According to HSEsol, Tl3TeBr (C2/m) (+3% biaxial strain in the (100) plane, other dimensions held) has a calculated band gap of 0.95 eV.
At the optPBE-vdW level, ditantalum pentoxide (Ta2O5) (Cmmm, No. 65) (at 3 GPa) shows a volume of 14.0 Å³ per atom. Experimentally, Ta2O5 (Pmmm) at ambient pressure has a volume of 12.73 Å³/atom (diffraction).
According to r²SCAN, lanthanum sesquioxide (La2O3) (Pbcn, No. 60) has a volume of 17.2 Å³ per atom. In experiments on La2O3 (Ia-3), the volume is 18.62 Å³/atom (diffraction).
At the rVV10 level, Ge3SSe5 (P3m1) shows a bulk modulus of 37 GPa.
According to PBEsol, InBP2 (Pmc21) has a bulk modulus of 100 GPa.
At the HSE06 level, the gold gallium oxide AuGaO2 (R-3m, No. 166) (at 5 GPa) shows a calculated smallest direct gap of 2.885 eV.
According to r²SCAN, AuSbO4 (C2/c, No. 15) has an elastic Debye temperature of 252.8 K.
According to PBEsol, intermetallic ZrTiMoLi (F-43m, No. 216) has a lowest optical phonon at the zone centre (negative if imaginary) of 176.8 cm⁻¹, an electron-phonon coupling constant λ of 0.466 and an electrons' mean free path at 300 K of 4.885 nm.
According to GW (G0W0 from PBEsol), In2GaAl3As6 (P31m) has a calculated smallest direct gap of 1.407 eV.
According to LDA, BeS (P42/mnm) (+1% uniaxial strain along [001]) has a volume of 14.6 Å³ per atom.
According to RPA@r2SCAN, the titanium silicide Ti2Si (I4/mcm, No. 140) has a formation energy of -0.65 eV per atom.
At the r²SCAN level, intermetallic Nb2RuZn (P4/mmm, No. 123) shows a calculated band gap of 0.00 eV.